Simulation summary

[DFT (r2SCAN)] LuPtIn intermetallic [Pnma]: net moment = 0.00 μB/atom
[rev-vdW-DF2] thorium beryllium carbide ThBeC [Cmcm]: net moment = 0.00 μB/atom
[DFT (r2SCAN)] uranium copper silicide UCu2Si2 [I4/mmm]: net moment = 0.00 μB/atom; vs experimental value: net moment = 0.35 μB/atom (at 2 K, by magnetisation measurements, on a single crystal)
[r²SCAN+D4] lithium niobium telluride LiNb3Te6 [P-3m1]: net moment = 0.00 μB/atom
[r²SCAN+rVV10] lithium iron selenide LiFeSe2 [Pna21]: net moment = 0.00 μB/atom
[HSEsol] lithium strontium aluminum oxide LiSr2AlO4 [I-4]: net moment = 0.00 μB/atom
[DFT-PBE] MgH2 [Pnma]: net moment = 0.00 μB/atom
[DFT (r2SCAN)] Y2Mn2Co15 intermetallic [P63/mmc]: net moment = 1.67 μB/atom
[DFT (r2SCAN)] Nb3Mo [Cmmm]: net moment = 0.00 μB/atom
[r²SCAN+U] sodium magnesium scandium fluoride NaMgScF6 [R3]: net moment = 0.00 μB/atom
[DFT (r2SCAN)] LaSCl (lanthanum sulfide chloride) [Pnma]: net moment = 0.00 μB/atom
[r²SCAN+rVV10] YCl3 (yttrium(III) chloride) [P63/m]: net moment = 0.00 μB/atom
[r²SCAN+D3] Rb2SbCl6 [P4/mmm]: net moment = 0.00 μB/atom
[DFT (r2SCAN)] LiBe2BC2 [I4/mmm]: net moment = 0.00 μB/atom
[DFT-PBE] Ti2SbTe2 [R-3m]: net moment = 0.00 μB/atom
[DFT (r2SCAN)] rubidium lithium beryllium oxide RbLi3BeO3 [Cmmm]: net moment = 0.00 μB/atom